TiGaSi in Cmcm by optPBE-vdW → formation energy -0.4 eV/atom
RbGaCl3 in C2/m by DFT-LDA (remark: doubtful: it includes the strain energy of another functional's geometry) → formation energy -1.6 eV/atom
ZnCo2Ga in Fm-3m by SOGGA → formation energy -0.2 eV/atom
InBr3 in C2/m by rVV10 → formation energy -1.1 eV/atom [lab value: formation enthalpy -428.9 kJ/mol (298.15 K)]
VPt in Pm-3m by BLYP → formation energy -0.3 eV/atom
Ga2S3 in Cmc21 by HSE06+D3(BJ) → formation energy -0.9 eV/atom [lab value: Ga2S3 (Cc): formation enthalpy -516 kJ/mol (298 K, thermochemical tables)]
BiIn2ScTe6 in Cm by HSE06+D3(BJ) → formation energy -0.6 eV/atom
Ca3Ag2Ga in Cmmm by PET-MAD-S 1.6 (machine-learned potential) → formation energy -0.4 eV/atom
BaSrIrNiO6 in F-43m by vdW-DF-C09 → formation energy -2.0 eV/atom
Mn2WCo3Pt3Ni3 in P-1 by WC (remark: doubtful: it includes the strain energy of another functional's geometry) → formation energy -0.1 eV/atom
V6RuCo in Pm-3 by PET-OMat-S (machine-learned potential) → formation energy -0.2 eV/atom
MnPSe in Pmn21 by r2SCAN+rVV10 → formation energy -0.4 eV/atom
SrZrO3 in P63/mmc by GGA-PBEsol → formation energy -3.3 eV/atom [lab value: SrZrO3 (Pnma): formation enthalpy -1767.3 kJ/mol, or -3.6634 eV/atom (298 K)]
KLiTe in P4/nmm by PET-OMAD-S (machine-learned potential) → formation energy -1.1 eV/atom
Ca2CdCuGa6 in C222 by PET-MAD-S 1.6 (machine-learned potential) → formation energy -0.4 eV/atom
Cs2LiInCl6 in P-3m1 by DFT-LDA (remark: doubtful: it includes the strain energy of another functional's geometry) → formation energy -1.9 eV/atom